DFT results

Within r2SCAN, YSi2NbO8 [I-4m2] is found to have an a-axis lattice constant of 6.679 Å, a c of 5.951 Å, a theoretical density of 4.579 g cm⁻³ and a mean NN distance of 1.717 Å.
Within CHGNet 0.3.0 (machine-learned potential), the yttrium titanium copper oxide YTi4Cu3O12 [Im-3] is found to have a cell volume per atom of 10.4 Å³ per atom.
Within PET-MAD-S 1.6 (machine-learned potential), GeSi5N8 [I-4] is found to have a heat of formation of -1.03 eV per atom.
Within vdW-DF-cx, C4Ge2Si3Sn3 [P3m1] (-0.5% uniaxial strain along [1-100]) is found to have a calculated band-gap energy of 0.00 eV.
Within PBE, nickeline (NiAs) [P63/mmc] (at 5 GPa) is found to have a cell volume per atom of 14.0 Å³ per atom. Experiment gives NiAs (P63/mmc) at ambient pressure a volume of 14.07 Å³/atom (diffraction).
ordered Ge0.5Si0.5O2 [P21212] (+2.4% biaxial strain in the (100) plane, other dimensions held) was studied in PET-OMAD-S (machine-learned potential), where its strain energy equals 19.06 meV per atom and its mean biaxial stress (tension positive) equals 14.32 GPa.
Within HSEsol, Cu2S2Se2W [Fmm2] is found to have a calculated direct band gap of 2.079 eV.
CoFe intermetallic [Cmmm] was studied in r2SCAN, where its N(E) within ~0.2 eV of EF equals 0.501 states/eV per atom, its DOS spin polarization near EF equals -48.96 % and its largest atomic spin magnetic moment equals 2.841 μB. In the lab, CoFe (Pm-3m) shows an ordered moment of 2.8 μB (for Fe, ordered alloy, approximate, neutron diffraction and magnetization).
B2BaCrO6 [R-3] was studied in PBE+U, where its largest atomic spin magnetic moment equals 2.620 μB.
Within PBEsol, AsGaInN [R3m] (+1.2% biaxial strain in the (0001) plane) is found to have a N(E) within ~0.2 eV of EF of 0.281 states/eV per atom.
CoTeO3F [P21/c] was studied in PBE+U, where its a-axis lattice constant equals 5.012 Å, its lattice parameter b equals 5.112 Å, its c equals 13.00 Å and its conventional unit cell angle β equals 107.0 degrees.
Within PBE+D3(BJ), γ-gallium selenide [R3m] is found to have a CBM effective mass of 0.11 m₀. In experiments on GaSe (phase not stated), the electron mass is 0.5 m_e (in the basal plane).
Within Tersoff (force field), CSi7 [Cm] (+0.75% biaxial strain in the (001) plane) is found to have a cell volume per atom of 17.2 Å³ per atom.
the barium zirconium titanium oxide Ba2ZrTiO6 [P4/mmm] (-1.5% uniaxial strain along [110]) was studied in optB88-vdW, where its CBM effective mass equals 0.68 m₀.
Within PBEsol, cubic HfO2 [Fm-3m] is found to have a cell volume per atom of 10.7 Å³ per atom. In experiments on it, the volume is 11.15 Å³/atom (diffraction).
the tungsten molybdenum silicide W2MoSi6 [C222] (+2.4% biaxial strain in the (100) plane, other dimensions held) was studied in PBEsol (remark: without LO-TO splitting), where its maximum zone-center phonon frequency (no LO-TO splitting) equals 390 cm^-1.
W3Re intermetallic [Immm] (+1.6% uniaxial strain along [010]) was studied in PBEsol, where its N(E) within ~0.2 eV of EF equals 0.651 states/eV per atom, its avg. Fermi velocity vF equals 6.185 10⁵ m/s, its strain energy equals 4.104 meV per atom and its uniaxial stress σ (positive in tension) equals 6.064 GPa.
the hafnium platinum sulfide HfPtS4 [P2/m] was studied in LDA, where its reciprocal of the direction-averaged inverse hole effective mass equals 0.551 m₀.
the hafnium zirconium nitride HfZr5N6 [P-6m2] (+1% biaxial strain in the (10-10) plane) was studied in PBEsol, where its cell volume per atom equals 11.9 Å³ per atom.
Within MACE-MPA-0 (machine-learned potential), BaPbSn2O6 [Amm2] is found to have a cell volume per atom of 14.5 Å³ per atom.
Within PBEsol, palladium silicide [Pnnm] (at 15 GPa) is found to have a N(E) within ~0.4 eV of EF of 0.315 states/eV per atom.
Within MACE-MPA-0+D3(BJ) (machine-learned potential), Mo3S3Se3Te2W [Pm] (+4.5% biaxial strain in the (001) plane) is found to have a cell volume per atom of 22.0 Å³ per atom.
tetragonal tin monoxide was studied in LDA (remark: doubtful: it includes the strain energy of another functional's geometry), where its energy difference ΔE with respect to the Cmce phase equals -143.3 meV per atom.
the iridium tungsten sulfide IrWS [Pmn21] was studied in PET-MAD-S 1.6 (machine-learned potential) (remark: doubtful: it relaxed to a cell whose proportions differ from the given one's by over 8%), where its VRH shear modulus G equals 54.89 GPa, its isotropic Young's modulus in the Voigt–Reuss–Hill (VRH) scheme equals 150.2 GPa, its Poisson's ratio (Hill) equals 0.368, its longitudinal sound speed in the polycrystalline material equals 4.506 km s⁻¹, its vt (polycrystal) equals 2.060 km s⁻¹ and its Debye temperature from elastic constants equals 266.4 K.